When Sb substituting for Si in Mg2Si (space group Pnma) (1 in 16) is calculated with DFT (PBEsol), the density of electronic states g(E) within roughly 0.4 eV on either side of the Fermi level is 0.217 states/eV per atom.

We ran r2SCAN meta-GGA on the (010) Pd₃As₂ surface (space group Ibam) (20.5 Å thick film) and found that its average nearest-neighbour interatomic distance is 2.460 angstrom, its vertical distance between the film's topmost and bottommost nuclei is 18.29 angstrom and its shortest interatomic distance d_min is 2.408 angstrom.

We ran HSE06 hybrid DFT on a film with its surfaces parallel to the (100) planes of YTe₂ (ca. 11 Å thick, outermost tellurium exchanged for sulfur) (remark: doubtful) and found that its density of electronic states g(E) within roughly 0.2 eV on either side of the Fermi level is 0.180 states/eV per atom.

When ordered Cd₀.₂₅Zn₀.₇₅S (space group Cm) is calculated with HSE06 hybrid DFT, the enthalpy of formation is -0.91 eV/atom.

We ran HISS on the (001) surface of SnO2 (space group Pnma) (5.6 Å film) (remark: doubtful: it includes the strain energy of another functional's geometry) and found that its specific surface energy is 0.99 J m-2.

We ran r2SCAN meta-GGA on BaCuZnAl (space group R3m) and found that its a is 4.355 angstrom and its unit-cell parameter c is 17.54 angstrom.

We ran PET-MAD-S 1.6 (machine-learned potential) on the (001) CsAu₂F₇ surface (space group C2/c) (6.3 Å thick film) and found that its specific surface energy is 0.15 J m-2.

When the (110) surface of GaInAs2 (space group Pmc21) (10.7 Å film) is calculated with HSE06 hybrid DFT, the calculated electronic band gap is 1.40 eV. As measured, bulk Ga0.5In0.5As (alloy, F-43m) has a band gap of 0.75 eV.

When F substituting for O (site 2 of 3) in Ba2SrTaO6 (space group P21/c) (1 in 24) is calculated with r2SCAN meta-GGA, the substitutional energy is -3.89 eV.

When a manganese-on-titanium substitution in Ti₂In₅ (space group P4/mbm) (1 in every 8 substituted) is calculated with r²SCAN+rVV10, the spin polarization near the Fermi level is 9.20 % and the highest spin moment of any atom is 4.043 μB.

When HfIr2In (space group I4/mmm) is calculated with DFT (PBEsol), the enthalpy of formation is -0.64 eV/atom.

We ran HSE06 hybrid DFT on a film with its surfaces parallel to the (001) planes of Ta₂W (around 10 Å in thickness) and found that its E_vac − E_F is 3.98 eV.

We ran HSE06 hybrid DFT on a sulfur-on-chlorine substitution (next to 1 Mn) in Fr₂MnCl₄ (space group I4/mmm) (1 in every 16 substituted) and found that its calculated widest DOS gap near the Fermi level E_F is 2.710 eV, its calculated E_LUMO − E_HOMO is 1.309 eV, its net spin magnetisation per cell is 1 μB and its highest spin moment of any atom is 4.598 μB.

When ordered Ga₀.₇₅Al₀.₂₅P₀.₅Sb₀.₅ (space group P3m1) is calculated with PET-OMAD-S (machine-learned potential), the bulk modulus is 60 GPa.

We ran HSE06 hybrid DFT on a two-dimensional crystal of ordered Sn₀.₅Ge₀.₅Se₀.₆₂₅Te₀.₃₇₅ (space group Pm) (1L nanosheet) (remark: doubtful: the cells may differ in a second way, such as a distortion that only some of them made, so their differences needn't come from the stated change) and found that its calculated electronic band gap is 0.80 eV.

When the (100) Mo₅Ag surface (space group P2/m) (10.7 Å thick film) is calculated with HSE06 hybrid DFT, the calculated electronic band gap is 0.00 eV.

We ran r2SCAN meta-GGA on a neutral Au-on-Rh antisite in RhAu2Bi4 (space group C2/m) (28-atom cell) and found that its density of electronic states g(E) within roughly 0.4 eV on either side of the Fermi level is 0.444 states/eV per atom.

We ran r2SCAN meta-GGA on the (101) ZnAl₂Se₄ surface (space group I-42m) (14.6 Å thick film) and found that its calculated electronic band gap is 2.47 eV. Measurements on ZnAl2Se4 (I-4) find a band gap of 3.52 eV (at 13 K, by optical spectroscopy, on a single crystal).

We ran HSEsol on the (100) Zr₃CoSi₂ surface (space group Pnma) (10.5 Å thick film) (remark: doubtful: it includes the strain energy of another functional's geometry) and found that its specific surface energy is 2.02 J m-2.

When Cs₃K₃Te₂SSe₃ (space group R3) is calculated with DFT (PBEsol), the G_H is 6.83 GPa, the E_VRH is 17.72 GPa, the Γ-point frequency of the computational cell's topmost phonon branch is 357.3 cm^-1, the formation energy referenced to the P3m1 phases of CsKTeSe and CsKSSe is 5.092 meV/atom, the VRH Poisson's ratio is 0.296 and the isotropic aggregate V_P is 2.571 km s⁻¹.

When the (110) K₂YO₆I surface (space group Fm-3m) (11.6 Å thick film) is calculated with HSE12, the calculated electronic band gap is 3.97 eV.

We ran HISS on YRhAu₂ (space group P4/mmm) and found that its density of electronic states g(E) within roughly 0.4 eV on either side of the Fermi level is 0.139 states/eV per atom.

We ran HISS on the (100) SrAu₄ZnIn surface (space group I-4m2) (3.5 Å thick film) (remark: doubtful: it includes the strain energy of another functional's geometry) and found that its specific surface energy is 0.95 J m-2.

We ran r2SCAN meta-GGA on Y2ScIrGa3Ge2 (space group Amm2) and found that its mean atomic volume is 18.9 A^3/atom.

We ran rVV10 on a sheet of CaO4Cl2 (space group Ccce) (2 layers) and found that its orientationally averaged effective hole mass (harmonic average) is 4.568 m_e.

We ran r2SCAN meta-GGA on the (10-10) FeGa₂Al₆ surface (space group P-62m) (6.1 Å thick film) and found that its magnetic moment is 0.17 Bohr magnetons per atom.

When Ba₂SrAl₂As₄ (space group C2/m) is calculated with HSE06 hybrid DFT, the calculated electronic band gap is 0.80 eV.

When neutral hydrogen in an interstitial position in Zr₅Ge₃ (space group Fmmm) (32-atom supercell) is calculated with r2SCAN meta-GGA, the maximum host-atom displacement is 0.037 angstrom.

When a neutral lanthanum self-interstitial in Sr₂LaNbN₄ (space group Pmn2₁) (32-atom supercell) is calculated with TASK (remark: doubtful: the moment doesn't fit the electron count, so bands are partly filled on this k-mesh), the net spin magnetisation per cell is 0.890 μB and the highest spin moment of any atom is 0.158 μB.

When the (11-20) surface of Be6NiZn (space group R-3m) (5.5 Å film) is calculated with r2SCAN meta-GGA, the specific surface energy is 1.78 J m-2.

We ran vdW-DF-C09 on a two-dimensional crystal of Al₂Te₅ (space group C2/m) (2L) and found that its ionization energy is 4.77 eV.

We ran HSE12s on a neutral hafnium antisite on the gallium site in Hf₃GaC (space group Cmcm) (30-atom supercell) and found that its density of electronic states g(E) within roughly 0.4 eV on either side of the Fermi level is 0.431 states/eV per atom.